Simulation summary

MS-PBEl gives SrMgNiGa (R3m) (remark: doubtful: it includes the strain energy of another functional's geometry) a formation energy of -0.21 eV per atom.
PBEsol predicts that the (110) surface of Fe3PtNi2 (P4/mmm) (7.3-Å-thick slab) has a surface energy per unit area of 2.55 J/m^2.
PBEsol gives a barium-on-lanthanum substitution (Ba_La) in LaPbO2Cl (P21/m) (1/6 substitution) a substitution energy E_sub of 3.32 eV.
r²SCAN gives BaAgSF (P4/nmm) an average volume per atom of 21.1 Å³ per atom.
HSE06 predicts that Sr2TeH2 (I4/mmm) has a calculated band gap Eg of 2.37 eV.
HISS+SOC gives lithium niobite (R3m) a calculated band gap Eg of 2.70 eV.
MVS predicts that a neutral interstitial argon atom (Ar_i) in BaH2O7Br2 (C2/c) (24 atoms per supercell) has a calculated largest Eg near the Fermi energy of 4.924 eV and a calculated HOMO-LUMO gap of 4.924 eV.
r²SCAN gives Co substituting for Al in PdAl2 (Fm-3m) (1 in 16) an electronic density of states near the Fermi level (within about 0.4 eV) of 0.399 states/eV per atom, a spin polarisation near the Fermi level of -5.78 %, a total magnetization of the cell of 2.019 μB and a largest on-site spin moment of 2.042 μB.
r²SCAN predicts that the (001) surface of YGeBi (Cmcm) (12.4-Å-thick slab) has an electronic density of states near the Fermi level (within about 0.2 eV) of 0.471 states/eV per atom.
HSE06 gives LiSrP (P63/mmc) an a of 4.361 Å, a length of lattice vector c of 8.037 Å, a volumetric mass density of 3.150 g/cm3, a mean nearest-neighbour distance of 2.752 Å and a smallest interatomic separation of 2.518 Å.
vdW-DF-C09 predicts that the (001) surface of potassium hexabromoosmate(IV) (C2/m) (17.8-Å-thick slab) has a magnetic moment of 0.22 μB per atom.
r²SCAN+rVV10 predicts that neutral cobalt on the aluminum site (Co_Al) (site 1 of 3) in TiCo6Al5 (Cmmm) (36 atoms per supercell) has an electronic density of states near the Fermi level (within about 0.4 eV) of 0.393 states/eV per atom, a spin polarisation near the Fermi level of 37.73 %, a total magnetization of the cell of 10.02 μB and a largest on-site spin moment of 2.197 μB.
HSE06 predicts that Sn3SiGe4C8 (Fmm2) has a volumetric mass density of 6.134 g/cm3, a mean nearest-neighbour distance of 1.991 Å, an a of 6.649 Å, a b-axis lattice constant of 6.659 Å, a length of lattice vector c of 18.85 Å and a Si–neighbour distance averaged over the 4 closest atoms of 1.901 Å.
PBEsol predicts that the (11-20) surface of CdZn4S2Te3 (R3m) (8.3-Å-thick slab) has a surface energy per unit area of 0.29 J/m^2.
rVV10 gives a sheet of NbMoSe4 (C2/m) (3 layers thick) a cleavage energy Ecl of 0.52 J/m^2.
HSE06 predicts that the (110) surface of IrNi3 (P4/mmm) (9.2-Å-thick slab) (remark: doubtful: the cells may be in different spin or electronic states, so their differences needn't come from the stated change) has a work function Φ of 4.59 eV.
When AgCNS (C2/c) is measured, the band gap is 3.4 eV (powder, nanostructure, diffuse reflectance). GW (G0W0@r²SCAN) predicts that a copper-on-silver substitution (Cu_Ag) in AgCNS (Pnnm) (1/8 substitution) has a calculated largest Eg near the Fermi energy of 3.312 eV and a calculated HOMO-LUMO gap of 3.312 eV.
PBEsol gives the (10-11) surface of MgRh2Bi4 (R-3m) (7.7-Å-thick slab) an electronic density of states near the Fermi level (within about 0.2 eV) of 0.713 states/eV per atom.
HSE06 gives a (101) film of Pd4Ag3 (parent-cubic {771} orientation, with a thickness of about 8 Å) a work function Φ of 4.49 eV.
PBEsol gives Nb4InC2Se (P-6m2) a bulk modulus K of 183 GPa.
MS-PBEl predicts that the (100) surface of La4BBrCl4 (C2/m) (8.6-Å-thick slab) has a work function Φ of 2.61 eV.
r²SCAN+SOC gives a neutral vacant tungsten site (Va_W) (site 1 of 2) in Zr3W3N4 (C2) (30 atoms per supercell) an electronic density of states near the Fermi level (within about 0.4 eV) of 0.354 states/eV per atom.
r²SCAN+D3(BJ)-ATM gives a zinc-on-bismuth substitution (Zn_Bi) in Ba2BiSbO6 (R-3) (1/4 substitution) (remark: doubtful) a total magnetization of the cell of 0.407 μB and a largest on-site spin moment of 0.025 μB.
r²SCAN+rVV10 predicts that the (010) surface of Ba2CoB2O6 (C2/m) (7.9-Å-thick slab) (remark: not the ground state) has a magnetic moment of 0.27 μB per atom.
GAM gives Cd substituting for Ge (site 2 of 3) in IrGe4 (P3121) (1 in 24) an electronic density of states near the Fermi level (within about 0.4 eV) of 0.278 states/eV per atom.
In experiments on Mn3Ga (tetragonal DO22, I4/mmm), the band gap is 0 eV (a metal, no gap). HSE06 gives Mn3Ga (P63/mmc) (remark: not the ground state) a calculated band gap Eg of 0.00 eV.
HSE06 gives SrLa2 (P-3m1) a calculated band gap Eg of 0.00 eV.
PBEsol+SOC predicts that a neutral Nb interstitial in InNbO4 (Pnc2) (24-atom cell) (remark: doubtful) has a total magnetization of the cell of 0.498 μB, a largest on-site spin moment of 0.184 μB and a magnitude of the largest atomic orbital magnetic moment of 0.002 μB.
PBEsol+SOC predicts that FeCoNi3 (Cm) has a calculated band gap Eg of 0.00 eV.
PBEsol gives a bismuth-on-antimony substitution (Bi_Sb) in enargite-type Cu3SbS4 (1/4 substitution) an electronic density of states near the Fermi level (within about 0.4 eV) of 0.411 states/eV per atom.
HSE06+BSE predicts that Na2Sb2SeS3 (Pm) has a median optical transition energy of 3.560 eV.
r²SCAN predicts that Nb2FeGa3 (P63/mmc) has an electronic density of states near the Fermi level (within about 0.4 eV) of 0.441 states/eV per atom, a spin polarisation near the Fermi level of -24.09 % and a largest on-site spin moment of 2.067 μB.